Calculated properties

crystal & symmetry & system & method & atomic volume [Å³/atom] & measured \\
\hline
hafnon (hafnium orthosilicate) & - & ε$_{biax}$ = +1.5% in the (001) plane & r²SCAN & 11.0 & unstrained HfSiO4 (I41/amd): volume = 10.73 Å³/atom (diffraction) \\
CsLaSe$_2$ & P-3m1 & - & r²SCAN & 36.8 & - \\
KLiZnS$_2$ & I-4m2 & - & r²SCAN & 20.5 & - \\
BaSrCa2Sb2O & I4mm & -2.4% biaxial strain in the (001) plane & SevenNet-0 (machine-learned potential) & 29.5 & - \\
BeZn3S4 & P-43m & - & r2SCAN+D4 & 18.0 & - \\
BiVO$_4$ (bismuth orthovanadate) & C2 & - & PET-OMAD-S (machine-learned potential) & 15.0 & BiVO4 (Pbcn): volume = 13.51 Å³/atom (diffraction) \\
InGaMo$_2$O$_8$ & P-3m1 & - & SCAN & 16.4 & - \\
MoIr & P4/mmm & - & LDA & 14.4 & MoIr (Pmma): volume = 14.64 Å³/atom (diffraction) \\
SrSbBiO$_6$ & P312 & -3% uniaxial deformation along [11-20] & PET-OMat-S (machine-learned potential) & 15.8 & - \\
Sr$_2$ScTaO$_6$ & R-3 & - & r²SCAN & 13.1 & - \\
Hf$_2$SiO & P6$_3$/mmc & ε$_{biax}$ = +1.5% in the (0001) plane & GGA-PBEsol & 14.5 & - \\
Sr$_2$Mn$_2$OTe$_2$F$_2$ & I4/mmm & -0.5% uniaxial deformation along [110] & r2SCAN+rVV10 & 19.8 & - \\